How well do first-principles methods describe Cs3AuO (P63/mmc)?

Volume: calculated: SevenNet-0+D3(BJ) (machine-learned potential) 36.83 Å³/atom; HSE06 40.59 Å³/atom; r2SCAN+rVV10 35.57 Å³/atom; MACE-MPA-0 (machine-learned potential) 39.33 Å³/atom; r2SCAN+D4 37.07 Å³/atom; r2SCAN 37.78 Å³/atom; r2SCANh 37.81 Å³/atom; vdW-DF-cx 34.64 Å³/atom; SevenNet-l3i5+D3(BJ) (machine-learned potential) 36.4 Å³/atom; PBEsol 35.85 Å³/atom | experiment: 37.49 Å³/atom (diffraction)
Lattice constant a: calculated: r2SCAN 7.864 Å | experiment: 7.83 Å (X-ray diffraction)
Lattice constant c: calculated: r2SCAN 7.095 Å | experiment: 7.06 Å (X-ray diffraction)